Calculated properties

r2SCAN predicts that Nb$_5$Si$_3$H (I4/mcm) has a formation energy of -0.70 eV per atom. r2SCAN gives Ta$_4$C$_3$ (Cmmm) (NM calculation) a volume of 12.3 Å³ per atom. r2SCAN+U+rVV10 predicts that CoWO3(CO3) (P21/c) has a volume of 10.4 Å³ per atom. the RPA on the bulk modulus (on r2SCAN's orbitals) predicts that Th$_3$SeS$_2$ (P$\bar{3}$m1) has a bulk modulus by the RPA of 122 GPa. r2SCAN gives TaO (R$\bar{3}$m) a magnetic moment of 0.00 μB per atom. r2SCAN predicts that Nb$_4$Ni$_2$C (Fd$\bar{3}$m) has a density of 8.40 g/cm³, an energy above competing phases of -20 meV/atom, a cohesive energy of 6.49 eV/atom and a states at Fermi level of 1.04 per eV per atom. r2SCAN predicts that Nb$_2$InSn (Cm) has a volume of 21.5 Å³ per atom. Measurements on CoO(OH) (P63/mmc) find a volume of 7.77 Å³/atom (diffraction). r2SCAN+rVV10 predicts that CoO(OH) (Pnma) has a volume of 7.1 Å³ per atom. HSE06 gives Mn$_4$OF$_6$ (P4$_2$/nmc) a calculated band gap of 4.00 eV. AFQMC on cohesion (with the RPA's size correction) gives MgSi(BO3)2 (R-3) a cohesive energy by AFQMC of 6.33 eV per atom and a share of the cohesive energy that comes from correlation of 29 %. r2SCAN+rVV10 gives brookite TiO2 (Pbca) a magnetic moment of 0.00 μB per atom. r2SCAN+U predicts that NaCu$_2$O$_2$ (Pnma) has a shear modulus of 37 GPa and a Young's modulus of 96 GPa.